Calculated properties

* cubic CaF₂, +0.5% biaxial strain in the (111) plane: DFT-LDA volume per atom 12.7 Å³/atom [experimental value: unstrained CaF2 (Fm-3m): volume 13.59 Å³/atom (298 K, diffraction)]
* Mo₃N₄Ti (P6̄m2, hexagonal), +1% biaxial strain in the (11-20) plane: r²SCAN out-of-plane strain normal to (112̄0) -0.597 %
* Sn₂W (P6₄22, hexagonal): MACE-MPA-0 (machine-learned potential) second-order elastic constant C44 37.14 GPa
* hcp Cu: GGA-PBEsol volume per atom 11.4 Å³/atom [experimental value: Cu (Fm-3m): volume 11.58 Å³/atom (diffraction)]
* Re₄S₃Se₅ (Cm, monoclinic): DFT-LDA (remark: doubtful: it includes the strain energy of another functional's geometry) formation energy from the elements -0.33 eV per atom
* wurtzite AlN (P63mc), +1% uniaxial strain along [0001], other dimensions held: SevenNet-l3i5+D3(BJ) (machine-learned potential) E(ε) − E(0) 1.138 meV per atom, applied uniaxial stress (σ > 0 for tension) 3.495 GPa
* macedonite (O₃PbTi), +2.4% biaxial strain in the (100) plane: PET-MAD-S 1.6 (machine-learned potential) E(ε) − E(0) 5.290 meV per atom, mean biaxial stress (tension positive) 2.558 GPa
* Fe₃NiP (Pm3̄m, cubic): GGA-PBEsol total magnetic moment per atom 1.46 μB per atom
* AlGd₃O₆ (Cmc2₁, orthorhombic): PBE+U total magnetic moment per atom 2.10 μB per atom
* CdCu₂Se₄Sn (P3̄m1, trigonal), at 5 GPa: SevenNet-l3i5 (machine-learned potential) volume per atom 24.6 Å³/atom [experimental value: CdCu2Se4Sn (I-42m) at ambient pressure: volume 24.26 Å³/atom (diffraction)]
* Ge4Sn (I-4m2): GFN1-xTB (tight binding) K_0 68 GPa
* FeMnNi₂ (Pmmm, orthorhombic), +2.4% shear strain between [010] and [001]: GGA-PBEsol (remark: not the ground state) total magnetic moment per atom 1.22 μB per atom